DFT results

CrTa5 in #12, +1% axial strain in the [001] direction by TM → DOS near E_F (about ±0.2 eV) 1.196 states/eV per atom
In5As4Sb in #44 by GFN1-xTB (tight binding) → lowest zone-centre optic mode frequency (negative when imaginary) -30.50 cm⁻¹
C15 ZrCo2 in Fd-3m, +1.6% uniaxial strain along [001] by r2SCAN → volume per atom 13 Å³/atom; vs experiment: unstrained ZrCo2 (Fd-3m): volume 13.89 Å³/atom (diffraction)
AuCsTe2Se in #15 by r2SCAN → hole effective mass (harmonic mean over directions) 0.472 m_0, max. Γ phonon freq. (computed cell) 189.3 cm⁻¹, energy of mixing ΔE_mix (reference states: CsAuSe3 and CsAuTe3, both in space group C2/c) 10.39 meV atom⁻¹
Rh4VTa3 in #139 by HSE06 → computed VBM–CBM gap 0.0 eV
SiHF3 in Cmc21 by SevenNet-0+D3(BJ) (machine-learned potential) → volume per atom 16 Å³/atom
ScGa3N3As in P3m1 by r2SCAN → lowest zone-centre optic mode frequency (negative when imaginary) 57.25 cm⁻¹
Mo3W4Nb2 in #164 by PBEsol → c33 409.2 GPa, c44 140.7 GPa, isotropic Poisson ratio (VRH) 0.307, longitudinal wave velocity of the polycrystalline aggregate 5.589 km/s, transverse acoustic velocity v_T in polycrystalline form 2.950 km/s, Debye temperature (elastic) 390.4 K
GaAgSeTe in #9, P = 3 GPa by PBEsol (remark: without LO-TO splitting) → highest-frequency Γ mode without LO–TO splitting 248 cm⁻¹
Ga2Au3Cu3 in #69 by MS2 (remark: doubtful: it includes the strain energy of another functional's geometry) → energy of mixing ΔE_mix (reference states: Cu3Ga and Au3Ga, both in space group Pm-3m) -3.977 meV atom⁻¹
TiNbCuAl5 in P4/mmm by PBEsol (remark: without LO-TO splitting) → highest-frequency Γ mode without LO–TO splitting 356 cm⁻¹
AuAgRbKCs2P2 in #1 by r2SCAN (remark: doubtful) → electron band mass 0.36 m_0